(100) TiNiGeV surface (space group Pmn2_1), slab thickness = 8.4 Å; PBEsol (remark: doubtful); net magnetic moment: 0.09 μB/atom
GeSi3O8 (space group Cmmm), neutral Ge_Si center (site 2 of 2), supercell size: 24 atoms, reference: pure elements; r2SCAN (remark: doubtful); formation energy: 3.43 eV
rock-salt ZrC; PBEsol; density of states within about 0.4 eV of the Fermi level: 0.166 states/eV per atom
(11-20) Mg2Hg2S3Se surface (space group R3m), slab thickness = 8.4 Å; PBE; surface energy: 0.31 J/m2
(100) WCrSi4 surface (space group C2/m), slab thickness = 11.5 Å; PBE (remark: doubtful); work function: 4.44 eV
CoCu2 (space group P-3m1); PBE; lattice constant a: 2.520 Å; lattice constant c: 6.334 Å; density: 8.867 g/cm³; mean distance to the nearest neighbour: 2.520 Å; shortest distance between two atoms: 2.520 Å
AlIn2Ga3N6 (space group Cm); PBE; mean distance from In to its 4 nearest neighbours: 2.146 Å; mean distance from Ga to its 4 nearest neighbours: 1.994 Å
rhombohedral BiFeO3 (space group R3c); PBE; largest spin moment on one atom: 3.886 μB; vs lab value: ordered moment 4.11 μB (rhombohedrally distorted perovskite, single crystal, for Fe)
HfO2 (space group P42/nmc), (100) surface, 3.6 Å film; rSCAN; electron affinity: 2.05 eV; vs lab value: HfO2 (phase not stated): electron affinity 2.5 eV
Ga4TeSe3 (space group P3m1); PBE+D3(BJ); shear modulus (Hill average): 18.19 GPa; Young's modulus (Hill average): 45.28 GPa; elastic constant C11: 85.77 GPa; elastic constant C12: 21.84 GPa
(100) CuBiOTe surface (space group P4/nmm), slab thickness = 4.0 Å; r2SCAN (remark: doubtful: it includes the strain energy of another functional's geometry); surface energy: 0.35 J/m2
HfSnS2Se2 (space group Pm), isolated sheet, 1L nanosheet; HSE06 (remark: doubtful); ionization energy: 6.33 eV
NiZnAs2Te2 (space group Pmn21), (100) surface, 6.5 Å film; PBEsol; density of states within about 0.2 eV of the Fermi level: 0.750 states/eV per atom
fluorite-type CoSi2 (space group Fm-3m); LAK; density of states within about 0.4 eV of the Fermi level: 0.333 states/eV per atom
FeNiB2 (space group Pmn2_1), neutral V_Fe center, periodic cell with 32 atoms; PBE; mean outward shift of the defect site's first shell of neighbours: -0.027 Å; largest shift of a host atom: 0.169 Å
(110) Si2CGe surface (space group Pmc2_1), slab thickness = 15.1 Å; r2SCAN; ionization energy: 5.10 eV
Mg2AsI (space group R3m); PBEsol (remark: doubtful); static dielectric constant: 10.2
WTe2, neutral W-on-Te antisite in a sheet, 36-atom cell, W-rich; PBEsol; formation energy: 4.62 eV
RuRhAl2 (space group P4/mmm), Au_Rh center, 25% Au doping; PBE; density of states within about 0.4 eV of the Fermi level: 0.218 states/eV per atom
MoSiAs (space group P4/nmm), Sb_Si center, 1 in every 8 substituted; MS2; density of states within about 0.4 eV of the Fermi level: 0.519 states/eV per atom
Hf4TiSe10 (space group C2/m), isolated sheet, layer count 2; PBE+D3(BJ); ionization energy: 5.31 eV
CdHg3Br8 (space group Pmm2); HSE06@PBE; calculated band gap: 2.55 eV
Ag6AlSb (space group Pmm2); PET-MAD-S 1.6 (machine-learned potential); volume: 18.1 Å³/atom
MgZnSe2 (space group P3m1); PBE; lowest optical phonon at the zone centre (negative if imaginary): 37.12 cm⁻¹; mean electronic relative permittivity: 5.872